Computed values

Task: estimate the LAK result for Ni3CoSi8 in Cmmm (+0.75% biaxial strain in the (010) plane).
Answer: N(E) within ~0.4 eV of E_F 0.154 states/eV per atom

Task: estimate the mBEEF result for Cu9CrSc2 in P4/mmm.
Answer: N(E) within ~0.4 eV of E_F 0.542 states/eV per atom, spin polarization near E_F -1.81 % and maximum atom-resolved spin moment 3.820 Bohr magnetons

Q: What does HSE06 give for AuAg3Ti4Zr4 in I4mm?
A: The N(E) within ~0.4 eV of E_F is 0.530 states/eV per atom.

Q: What does r2SCAN+D3(BJ) give for FeSr2O3Cl in P4/nmm (on the lattice of Ca2FeO3Cl)?
A: The N(E) within ~0.4 eV of E_F is 0.159 states/eV per atom, the spin polarization near E_F is -60.00 % and the maximum atom-resolved spin moment is 3.882 Bohr magnetons.
Experimentally, FeSr2O3Cl (P4/nmm) has an ordered moment of 3.93 μB (for Fe, at 4 K, by neutron diffraction, on a powder).